DFT results

DFT-HSE06 gives MgCd2S2Se (Imm2) (at 1 GPa) a first-shell Cd bond distance (max.) of 2.624 Å and a volume change of -1.714 %.

DFT-PBEsol gives tetragonal BaCo₂Ge₂ (No. 139) (remark: without LO-TO splitting) an ω_max(Γ) of 305 1/cm.

DFT-PBEsol gives BaCaF4 (I41/amd) an electron band mass of 0.51 m0.

In the lab, Sr2Fe2OS2F2 (I4/mmm) shows an ordered moment of 3.3 μB (for Fe, give or take 0.1, taking the structure to be a non-collinear two-k one, at 12 to 20 K, by neutron diffraction, on a powder). DFT-HSE06 gives tetragonal Sr₂Fe₂OS₂F₂ (No. 139) a maximum local spin moment of 3.499 μ_B.

DFT (LDA) predicts that wurtz-stannite Ag₂ZnSiS₄ (remark: doubtful: it includes the strain energy of another functional's geometry) has a formation energy per atom of -0.54 eV per atom.

PET-OMat-S (machine-learned potential) gives rhombohedral LaCoH₆ (No. 166) a single-crystal elastic constant C44 of 35.81 GPa, a ν (Hill average) of 0.234, a longitudinal wave speed cL in a polycrystal of 5.019 km s⁻¹, a transverse elastic wave velocity in the polycrystal of 2.957 km s⁻¹ and a Debye temperature from elastic wave velocities of 479.5 K.

DFT-r2SCAN predicts that monoclinic Cd₆Se₂Te₃S (No. 5) has a formation energy per atom of -0.52 eV per atom.

PBEsol+DMFT gives tetragonal VP (No. 109) a largest local d moment surviving at long times in the paramagnet of 0.069 μ_B, a max. d-shell μ_inst of 1.843 μ_B and a m*/m_band of 1.231.

DFT-r2SCAN gives rhombohedral Pb₂MgSnTe₄ (No. 160) (+2% biaxial strain parallel to (112̄0)) (remark: without LO-TO splitting) an ω_max(Γ) of 201 1/cm.

DFT-PBEsol predicts that rhombohedral Mn₃HgS₂Se₂ (No. 160) (remark: not the ground state) has a formation energy per atom of -0.22 eV per atom.

DFT-PBEsol predicts that half-Heusler TiRhBi has a volume per atom of 19.8 Å3/atom.

DFT-HSE06 gives tetragonal ScAlN₂ (No. 129) (pressurized to 4.5 GPa) a volume change of -1.874 %.